{"compound": "AlInSbAs", "space_group": "P3m1, No. 156", "system": "neutral indium-site vacancy (V_In) (next to 4 Sb), supercell size: 36 atoms", "method": "DFT-LDA", "remark": "doubtful", "total magnetic moment per cell [Bohr magnetons]": 0.090, "maximum atom-resolved spin moment [Bohr magnetons]": 0.018}
{"compound": "B4 ZnO", "system": "(10-10) face, film thickness 14.2 Å", "method": "DFT (PBE)", "calculated band gap Eg [eV]": 0.85, "experiment": "bulk ZnO (wurtzite, P63mc): band gap = 3.2 eV"}
{"compound": "Zn3CdO4", "space_group": "P3m1, No. 156", "method": "r2SCAN+D3(BJ)-ATM", "calculated maximum gap around the Fermi energy [eV]": 0.447, "calculated occupied-unoccupied gap [eV]": 0.447, "experiment": "Zn3CdO4 (alloy, P63mc): band gap = 2.46 eV (film, near-band-edge luminescence)"}
{"compound": "AuPd", "space_group": "R-3m, No. 166", "system": "(11-20) face, film thickness 8.4 Å", "method": "DFT-LDA", "average distance from each atom to its closest neighbor [Å]": 2.715, "distance between the top and bottom atomic planes of the slab [Å]": 6.926, "shortest interatomic distance [Å]": 2.675}